Computed values

Formula; Space group; System; Method; Atomic volume [Å³ per atom]; experiment
Fr5CuO2Po; P4/mmm; +0.5% axial strain in the [110] direction; DFT (PBEsol); 39.0; -
ZrTiSe3Te; P3m1; -; DFT (LDA); 22.9; -
Sr3N2 (strontium nitride); C2/m; -; PET-OMat-S (machine-learned potential); 22.4; -
SiSn; Cm; at 3 GPa; DFT (r2SCAN); 25.8; -
AlB2-type NbB2; P6/mmm; -; r²SCAN+D3(BJ)+SOC; 9.1; -
Na2NiO2 (sodium nickel oxide); P-3m1; -; DFT (r2SCAN); 14.3; Na2NiO2 (Cmc21): volume 11.84 Å³/atom (diffraction)
Sr4SiGeO8; F222; -; hybrid DFT (HSE06); 15.6; -
Rh-Cu compound RhCu; Amm2; -; DFT (PBEsol); 12.6; -
Cu-Nb-Al compound CuNbAl2; P4/mmm; -; PET-OMAD-S (machine-learned potential); 14.6; -
Ti-Ag-Au compound Ti6AgAu; Pm-3; -; r²SCAN-L; 16.7; -
Rb3KI4 (rubidium potassium iodide); Cmmm; -; WC; 47.3; -
Be3Hg2SSe4; R3m; -; DFT (PBEsol); 20.5; -